DFT results

Calculations on CoPd3 (space group P4/mmm) (+2% biaxial strain in the (001) plane) with SOGGA (remark: doubtful) yield an E_strain of 6.387 meV per atom.
Calculations on rhombohedral NaOsF₆ (space group R3̄m) with HSE12 yield a mean atomic volume of 14.3 Å³/atom.
With HSE06, we obtain for orthorhombic ZrSSe (space group Pnma) a calculated minimum direct band gap of 1.520 eV.
Calculations on orthorhombic ZrNb₂ (space group Cmcm) with PBEsol yield a θ_D from elastic constants of 188.4 K.
With rev-vdW-DF2, we obtain for C (space group Fd-3m) (-1.2% uniaxial strain along [111]) a mean atomic volume of 5.7 Å³/atom. Experimentally, unstrained C (Fd-3m) has a volume of 5.67 Å³/atom (283 K, diffraction).
With rev-vdW-DF2, we obtain for hexagonal silicon monophosphide (space group P6₃/mmc) a mean atomic volume of 15.5 Å³/atom. When SiP (Cmc21) is measured, the volume is 20.64 Å³/atom (293 K, diffraction).
Calculations on Cs2SrSn2Se3S (space group Cm) with SCAN (remark: doubtful: it includes the strain energy of another functional's geometry) yield a formation enthalpy of -1.23 eV/atom.
With r²SCAN+SOC, we obtain for monoclinic Au₁₀InSn (space group C2/m) a formation enthalpy of -0.03 eV/atom.